CNNbTa [P4/mmm, tetragonal] / MACE-MPA-0 (machine-learned potential) / bulk modulus 335 GPa
Ag2Cu3PdSn2 [Pm, monoclinic] / MACE-MPA-0 (machine-learned potential) / bulk modulus 92 GPa
Ga7P6As [R3m] / GFN1-xTB (tight binding) / bulk modulus 67 GPa
CaPd5 [P6/mmm, hexagonal] / MACE-MPA-0 (machine-learned potential) / bulk modulus 104 GPa
BaCdPt [P-6m2, hexagonal] / DFT (PBEsol) / bulk modulus 52 GPa
HfO4Sn [P-42_1m, tetragonal] / DFT (PBEsol) / bulk modulus 206 GPa
RbAu (rubidium auride) [Pm-3m, cubic] / DFT (r2SCAN) / bulk modulus 16 GPa
AlAsIn2P2 [I-4m2, tetragonal] / GFN1-xTB (tight binding) / bulk modulus 66 GPa
LaNd [R-3m, rhombohedral] / MACE-MPA-0 (machine-learned potential) / bulk modulus 28 GPa
wurtzite GaSb [P63mc] / DFT (PBE) / bulk modulus 45 GPa [experiment: GaSb (zincblende, F-43m): bulk modulus = 56.35 GPa (single crystal, 300 K)]
ordered CGe0.6Si0.4 [Cm, monoclinic] / GFN1-xTB (tight binding) / bulk modulus 171 GPa
C5PbSi4 [R3m, rhombohedral] / DFT (PBE) / bulk modulus 177 GPa
TiN (titanium nitride), in the VN lattice / MACE-MPA-0 (machine-learned potential) / bulk modulus 507 GPa [experiment: unstrained TiN (Fm-3m): bulk modulus = 292 GPa]
ordered YSc0.5Ga0.5N2 [Cm, monoclinic] / PET-OMAD-S+D3(BJ) (machine-learned potential) (remark: doubtful: the cell is unstable against strain in DFT) / bulk modulus 171 GPa
Al3C4Nb [Cmmm, orthorhombic] / PET-OMat-S (machine-learned potential) / bulk modulus 211 GPa
Ba2AgAuBi2 [P-6m2] / DFT (LDA) / bulk modulus 47 GPa
rock-salt tin monosulfide [Fm-3m, cubic] / DFT (PBEsol) / bulk modulus 62 GPa [experiment: SnS (alpha): bulk modulus = 36.6 GPa]
rock-salt titanium carbide [Fm-3m, cubic] / PET-OMAD-S (machine-learned potential) / bulk modulus 277 GPa [experiment: bulk modulus = 242 GPa (NaCl structure, from elastic constants)]
AlSb (aluminum antimonide) [Pa-3, cubic] / DFT (LDA) / bulk modulus 56 GPa [experiment: AlSb (F-43m): bulk modulus = 56 GPa]
Sb2O3 [Fdd2] / PBE+D3(BJ) / bulk modulus 10 GPa [experiment: Sb2O3 (orthorhombic beta (valentinite), Pccn): bulk modulus = 40 GPa (powder, 300 K, synchrotron XRD in diamond anvil cell)]
Cu2Ni3O8Sb [R-3m, rhombohedral] / CHGNet 0.3.0 (machine-learned potential) / bulk modulus 105 GPa
Ba2GaSbO6 [P4/mmm] / PET-OMAD-S (machine-learned potential) / bulk modulus 136 GPa
Al2BiO6Sc [P-3m1, trigonal] / MACE-MPA-0 (machine-learned potential) / bulk modulus 165 GPa
ZrWAl6 [C2/m] / SevenNet-l3i5 (machine-learned potential) / bulk modulus 128 GPa